Computed values

We ran WC on Ca₂ZnS₃ (P3̄m1, #164) and found that its electron effective mass is 0.46 m_0. Measurements on unstrained KNbO3 (Amm2) find a refractive index of 2.33 (at 633 nm). We ran HISS on KNbO3 (Pm-3m) (-0.5% uniaxial strain along [001]) and found that its photon energy at which the absorption coefficient reaches 10 μm⁻¹ is 4.444 eV, its 589 nm reflectivity is 14.59 %, its real refractive index (589 nm) is 2.236, its extinction coefficient at 589 nm is 0.000, its real refractive index (193 nm) is 2.369 and its extinction coefficient at 193 nm is 1.315. When VFeRhPt (Pmmm) (at 3 GPa) is calculated with PBEsol (remark: doubtful), the a-axis lattice constant is 3.673 Å, the lattice parameter b is 3.725 Å, the unit-cell parameter c is 3.792 Å, the ρ_calc is 12.96 g/cm3, the mean nearest-neighbour distance is 2.616 Å and the smallest first-neighbour distance of vanadium is 2.616 Å. When CrPd₃Au (C2/c, #15) (non-spin-polarized) is calculated with r2SCAN, the DOS within ~0.2 eV of EF is 0.994 states/eV per atom. When C6H16O4P2 (P-1) at ambient pressure is measured, the volume is 9.21 Å³/atom (294 K, diffraction). We ran HSE06+D3 on C6H16O4P2 (P-1) (at 2 GPa) and found that its average volume per atom is 7.9 Å^3/atom. We ran PBEsol on SrTa₂O₆ (C2/m, #12) and found that its electron effective mass is 1.11 m_0. When C8H2F4O4 (C2/m) is calculated with HSE06+D3(BJ), the computed minimum vertical band gap is 5.246 eV. When MgY₂SiSe₆ (R3̄, #148) is calculated with SevenNet-l3i5 (machine-learned potential), the elastic modulus C44 is 25.14 GPa, the Hill-averaged Poisson ratio is 0.324, the polycrystalline longitudinal sound velocity is 4.080 km/s, the polycrystalline transverse sound velocity is 2.082 km/s and the elastic-constant Debye temperature TD is 237.2 K. As measured, NbC0.5 (alloy, orthorhombic) has a band gap of 0 eV (a metal, no gap). When β-Nb₂C (P3̄1m, #162) is calculated with r2SCAN-L, the computed energy gap is 0.00 eV. We ran r2SCAN on In₂Al₂NAs₃ (Pmm2, #25) (-1% axial strain in the [001] direction) and found that its a-axis lattice constant is 4.018 Å, its lattice parameter b is 7.934 Å, its unit-cell parameter c is 5.417 Å, its ρ_calc is 5.023 g/cm3, its mean nearest-neighbour distance is 2.254 Å and its smallest first-neighbour distance of aluminum is 1.901 Å. We ran r2SCAN+SOC on Sr₂CoO₃H (Immm, #71) (remark: doubtful) and found that its magnetization M is 0.26 Bohr magnetons per atom. When CaGa₄O₇ (C2/c, #15) is calculated with r2SCAN50, the computed minimum vertical band gap is 7.835 eV. When Ni3Pd (Imm2) is calculated with MACE-MPA-0 (machine-learned potential), the K0 is 190 GPa. When TaPt₄Ni₄ (I4/mmm, #139) is calculated with PBEsol, the average volume per atom is 13.4 Å^3/atom. We ran r2SCAN on CsLaGe2O6 (P4/mmm) and found that its a-axis lattice constant is 3.937 Å, its unit-cell parameter c is 7.726 Å, its ρ_calc is 7.116 g/cm3 and its mean nearest-neighbour distance is 2.100 Å. We ran r2SCAN on Na₂AgRhCl₆ (Fm3̄m, #225) and found that its E_form is -1.17 eV per atom. When Ba₃SSe₂ (P3̄m1, #164) is calculated with r2SCAN, the E_form is -2.40 eV per atom. We ran HSE06 on CdIn₄P₄S (R3m, #160) and found that its computed energy gap is 1.34 eV. When C₁₂H₁₂N₂Te₂ (P1̄, #2) is calculated with rVV10, the electron effective mass is 0.99 m_0. When Ta₂MnPd₉ (I4/mmm, #139) (+1.2% axial strain in the [100] direction) is calculated with r2SCAN+rVV10 (remark: not the ground state), the DOS within ~0.4 eV of EF is 0.494 states/eV per atom, the spin polarisation near the Fermi level is 6.80 % and the maximum local spin moment is 4.428 μB. We ran PBEsol on Cu2SnP2 (I-42d) and found that its 589 nm reflectivity is 52.99 %, its real refractive index (589 nm) is 5.145, its extinction coefficient at 589 nm is 2.454, its real refractive index (193 nm) is 1.434 and its extinction coefficient at 193 nm is 2.395. We ran HSE06 on ordered W₀.₅Mo₀.₅P₀.₅As₁.₅ (Cm, #8) and found that its average volume per atom is 16.0 Å^3/atom. We ran MACE-MPA-0 (machine-learned potential) on TiMnFePt (F4̄3m, #216) (under biaxial strain of +1.5% in the (001) plane) and found that its average volume per atom is 14.3 Å^3/atom. When Ti2MnIn (P4/mmm) (at 4 GPa) is calculated with MS-B86bl, the average volume per atom is 15.5 Å^3/atom. When LaCuOTe (P4/nmm, #129) is calculated with PBEsol (remark: doubtful), the static εr is 20.4. When USn (I4₁/amd, #141) is calculated with PBEsol, the ρ_calc is 12.54 g/cm3, the mean nearest-neighbour distance is 3.118 Å, the a-axis lattice constant is 4.409 Å, the unit-cell parameter c is 9.717 Å and the min. NN distance for Sn is 3.118 Å. When ordered SnS₀.₇₅Te₀.₂₅ (C2/m, #12) is calculated with r2SCAN, the E_form is -0.34 eV per atom. When Ta3NbW2Pt2 (Pmm2) is calculated with r2SCAN+rVV10, the DOS within ~0.2 eV of EF is 0.734 states/eV per atom. Measurements on Nb2AlC (P63/mmc) find a bulk modulus of 165 GPa (polycrystal, ultrasonic speeds of sound). When Nb₂AlC MAX phase (P6₃/mmc, #194) is calculated with HSE06, the K0 is 184 GPa. In experiments on unstrained CsMnBr3 (CsNiCl3 type, P63/mmc), the ordered moment is 3.5 μB (for Mn, 4.5 K). When CsMnBr₃ (P6₃/mmc, #194) (under biaxial strain of +2% in the (0001) plane) is calculated with HISS (remark: not the ground state), the reciprocal of the direction-averaged inverse hole effective mass is 1.035 m_0 and the maximum local spin moment is 4.658 μB. We ran GFN1-xTB (tight binding) on Nb₈Fe (Fmmm, #69) (pressure: 4 GPa) and found that its average volume per atom is 17.2 Å^3/atom. When ordered La₂Os₂Al₀.₅Ga₀.₅ (C2, #5) is calculated with HSE06, the E_form is -0.26 eV per atom.